Calculated properties

| Formula | Space group | Case | Theory | Result | expt. |
|---|---|---|---|---|---|
| MgSn₂O₃ | No. 25 | - | r2SCAN+D3(BJ) | computed minimum vertical band gap 1.950 eV | - |
| AlB2-type TaB2 | P6/mmm | Al substituting for Ta, 25% Al | WC | density of electronic states g(E) within roughly 0.4 eV on either side of the Fermi level 0.278 states/eV per atom | - |
| scandium orthovanadate (ScVO₄) | No. 15 | Bi atom occupying a vanadium lattice site, 1/4 substitution | HSE06 | computed largest gap near EF 3.576 eV; computed energy gap between occupied and unoccupied states 3.576 eV | undoped ScVO4 (I41/amd): optical gap 3.49 eV (77 K, lowest band of the luminescence excitation spectrum) |
| Hf₂ZrIrN | No. 63 | Ru atom occupying an Ir lattice site, 1/6 substitution | r2SCAN | ΔE_sub 0.96 eV | - |